Simulation summary

| formula | space group | system | theory | remark | result | experiment |
|---|---|---|---|---|---|---|
| Co6ZrNiGe5 | P-6m2, no. 187 | - | PET-OMat-S (machine-learned potential) | - | bulk modulus 171 GPa | - |
| cubic CaF2 | - | - | GW (G0W0 from PBE) | - | calculated band gap 10.37 eV | band gap = 12.0 eV (fluorite) |
| NaZnSb | P4/nmm, no. 129 | - | RPBE | doubtful: it includes the strain energy of another functional's geometry | formation energy -0.30 eV per atom | - |
| MgCu2-type ScAl2 | - | uniaxial strain ∥ [111]: +1.5%, transverse dimensions constant | DFT (PBEsol) | - | density of states within about 0.2 eV of the Fermi level 0.610 states/eV per atom; energy relative to the unstrained cell 2.183 meV/atom; uniaxial stress, positive in tension 2.554 GPa | - |
| Sr2GaTaO6 | P4/mbm, no. 127 | - | DFT-LDA | - | calculated band gap 1.60 eV | - |
| PbNb2O6 | R3 | - | DFT (PBE) | - | volume 14.3 Å³ per atom | PbNb2O6 (R3m): volume = 13.62 Å³/atom (diffraction) |
| AlBN2 | P3m1, no. 156 | uniaxially strained by +2.4% along [0001] | CHGNet 0.3.0 (machine-learned potential) | - | energy relative to the unstrained cell 5.774 meV/atom; uniaxial stress, positive in tension 9.433 GPa | - |
| rhombohedral WS2 | - | (0001) biaxial strain, ε = -2.4% | PET-OMAD-S+D3(BJ) (machine-learned potential) | - | volume 15.8 Å³ per atom | unstrained WS2 (R3m): volume = 17.74 Å³/atom (diffraction) |
| CuS | Pmmn, no. 59 | - | r²SCAN+rVV10 | - | density of states within about 0.2 eV of the Fermi level 0.567 states/eV per atom; mean Fermi velocity 4.309 10⁵ m/s | - |
| Fe2CoPd | R-3m, no. 166 | - | DFT (PBEsol) | - | formation energy 0.10 eV per atom | - |
| Li2NbOsO6 | R3, no. 146 | - | SevenNet-0 (machine-learned potential) | - | shear modulus (Hill average) 64.72 GPa; Young's modulus (Hill average) 163.5 GPa; elastic constant C11 187.3 GPa; elastic constant C12 55.34 GPa; elastic constant C13 88.69 GPa; elastic constant C33 202.3 GPa | - |
| VWS3Se | P3m1, no. 156 | - | TPSS | - | magnetic moment 0.14 μB per atom | - |
| GeSe | - | sheet, +0.75% biaxial strain in its plane | r²SCAN+rVV10 | - | electron affinity 3.45 eV | - |
| As4S3Te3 | C2/m, no. 12 | external pressure of 3 GPa | r²SCAN+D3(BJ) | - | calculated band gap 0.00 eV | - |
| Ti2IrPtSi4 | Pm | +1.5% biaxial strain in the (100) plane | DFT-LDA | - | volume 14.1 Å³ per atom | - |
| hcp Hf | P63/mmc | +0.75% biaxial strain in the (10-10) plane | PET-OMAD-S (machine-learned potential) | - | volume 21.9 Å³ per atom | unstrained Hf (P63/mmc): volume = 22.35 Å³/atom (diffraction) |
| alpha-GaPO4 | P3121 | +0.75% biaxial strain in the (0001) plane | HSE06@PBE | - | calculated smallest direct gap 6.421 eV | unstrained GaPO4 (P3121): band gap = 7.1 eV |
| O1-NiO2 | P-3m1 | -1.5% biaxial strain in the (0001) plane | GW (G0W0 from PBE) | - | calculated band gap 1.62 eV | - |
| Ag2CoF4 | Pbam, no. 55 | - | PBE+U | - | lattice constant a 5.950 Å; lattice constant b 10.62 Å; lattice constant c 3.188 Å | - |
| BiSbTe3 | - | sheet, -0.75% uniaxial strain in its plane, at right angles to a shortest lattice vector | DFT (PBEsol) | - | energy relative to the unstrained cell 0.360 meV/atom; uniaxial stress, positive in tension -0.413 N/m | - |
| cubic perovskite PbSnO3 | Pm-3m | - | MACE-MPA-0 (machine-learned potential) | - | shear modulus (Hill average) 76.28 GPa; Young's modulus (Hill average) 195.3 GPa; elastic constant C11 258.2 GPa; elastic constant C12 93.35 GPa; elastic constant C44 72.42 GPa | - |
| BN | - | isolated sheet | r2SCAN meta-GGA | - | lowest optical phonon at the zone centre (negative if imaginary) 828.4 cm⁻¹ | - |
| Pb3ZrTi2O9 | P4mm | +2% biaxial strain in the (001) plane, other dimensions held | HSE06 hybrid DFT | - | calculated band gap 3.01 eV | - |
| Ru4GeSi | P-6m2, no. 187 | - | DFT (PBE) | - | lattice constant a 4.255 Å; lattice constant c 5.298 Å; density 10.10 g/cm³; mean distance to the nearest neighbour 2.507 Å | - |
| Hg8S5Se3 | P3m1 | +1.6% uniaxial strain along [0001] | DFT (PBEsol) | - | lattice constant a 4.207 Å; lattice constant c 28.14 Å; density 7.709 g/cm³; mean distance to the nearest neighbour 2.573 Å; shortest distance from Hg to its first shell of neighbours 2.542 Å; longest distance from Hg to its first shell of neighbours 2.670 Å | - |
| MgTe | F-43m, no. 216 | external pressure of 3 GPa | MACE-MPA-0 (machine-learned potential) | - | volume 32.0 Å³ per atom | MgTe (P63mc) at ambient pressure: volume = 32.42 Å³/atom (diffraction) |
| As | Pm-3m, no. 221 | - | DFT-LDA | - | density of states within about 0.2 eV of the Fermi level 0.411 states/eV per atom; mean Fermi velocity 16.14 10⁵ m/s | - |
| Ge2SiN4 | Pm, no. 6 | uniaxially strained by -2% along [010] | DFT-LDA | - | energy relative to the unstrained cell 6.370 meV/atom; uniaxial stress, positive in tension -8.904 GPa | - |
| 1T-SnSe2 | P-3m1 | +3% biaxial strain in the (0001) plane | r²SCAN+rVV10 | without LO-TO splitting | highest zone-center phonon 238 cm⁻¹ | - |
| WC-type MoC | - | - | SevenNet-l3i5 (machine-learned potential) | - | lowest optical phonon at the zone centre (negative if imaginary) 455.9 cm⁻¹ | - |
| HfTa3Si4 | Pmma, no. 51 | - | DFT-LDA | - | longest distance from Hf to its first shell of neighbours 3.027 Å | - |
| PbZnSeTe | R3m | - | DFT-LDA | doubtful: it includes the strain energy of another functional's geometry | formation energy -0.25 eV per atom | - |